DFT (LDA) run on Sc2GaAl2Sb5 (space group Cc) (remark: doubtful: it includes the strain energy of another functional's geometry) finished: energy per atom referenced to the Imm2 atomic arrangement = 2.632 meV/atom
DFT-PBEsol run on ScN (space group Fm-3m), at the lattice parameters of NbN finished: calculated E_g = 0.0 eV [observed: unstrained ScN (Fm-3m): band gap = 0.9 eV]
PBE+D4 run on GaAlO3 (space group R3m), biaxially strained by +1% in the (0001) plane finished: direction-averaged hole mass m_h (harmonic mean) = 0.745 m_0, strain-induced change in total energy = 2.817 meV/atom, mean in-plane stress σ_∥ (positive = tensile) = 4.625 GPa
DFT-PBEsol run on MoAg (space group Cmmm), +2% biaxial strain in (100), no Poisson relaxation finished: density of electronic states g(E) within roughly 0.2 eV on either side of the Fermi level = 0.753 states/eV per atom, mean magnitude of the group velocity on the Fermi surface = 5.211 10⁵ m/s
DFT-PBEsol run on SiGe (space group I-4m2) finished: lattice parameter a = 3.923 Å, unit-cell parameter c = 16.61 Å, density = 3.925 g/cc, average distance from each atom to its closest neighbor = 2.391 Å, distance from silicon to the closest atom in its first coordination shell = 2.371 Å, distance from Si to its farthest first-shell neighbor = 2.399 Å
PET-OMat-S (machine-learned potential) run on ordered Cd0.875Zn0.125Se (space group P3m1) finished: lowest ω_opt(Γ) (< 0 if imaginary) = 17.95 1/cm
DFT (LDA) run on CuPt (space group P-6m2), at the lattice parameters of NiPt finished: mean magnitude of the group velocity on the Fermi surface = 7.240 10⁵ m/s
PET-MAD-S 1.6 (machine-learned potential) run on AuCu3-type ThSn3 finished: ΔH_f = -0.5 eV/atom
PBE0@PBE run on MoSSe, sheet, biaxial in-plane strain ε = -2% finished: E_vac − E_CBM = 3.2 eV
vdW-DF-cx run on hcp Zn finished: volume = 14 Å^3/atom [observed: volume = 15.21 Å³/atom (diffraction)]
DFT-PBE run on PtTe2 (space group Pa-3) finished: G_H = 30.08 GPa, Young's modulus E in the Hill approximation = 81.34 GPa, elastic stiffness c11 = 131.9 GPa, elastic stiffness c12 = 71.76 GPa, elastic stiffness c44 = 30.08 GPa, Poisson's ratio ν_H in the Hill approximation = 0.352
MACE-MPA-0 (machine-learned potential) run on Al2InN3 (space group P-3m1) finished: ΔH_f = -0.6 eV/atom
SevenNet-0 (machine-learned potential) run on WP (space group I41md), +3% uniaxial strain along [100] finished: volume = 15 Å^3/atom [observed: unstrained WP (Pnma): volume = 14.39 Å³/atom (diffraction)]
DFT-PBEsol run on BeCdSSe (space group R3m) finished: bulk elastic modulus = 66 GPa
DFT-PBEsol run on ordered Cd0.875Hg0.125Se (space group P3m1) finished: volume = 28 Å^3/atom
PET-OMAD-S (machine-learned potential) run on Ga2O3 (space group P3121) finished: volume = 13 Å^3/atom [observed: Ga2O3 (C2/m): volume = 10.44 Å³/atom (273 K, diffraction)]